Computed values

hexagonal LaCl3 (P63/m), no spin by r2SCAN+rVV10 -> formation energy per atom -2.87 eV/atom [observed: LaCl3 (P63/m): formation enthalpy = -1071 kJ/mol, or -2.774 eV/atom (298 K, evaluated from experimental literature data)]
ZrCl₄ (zirconium chloride) (P2/c), (120) surface by r2SCAN+rVV10 -> surface formation energy 0.12 J m⁻²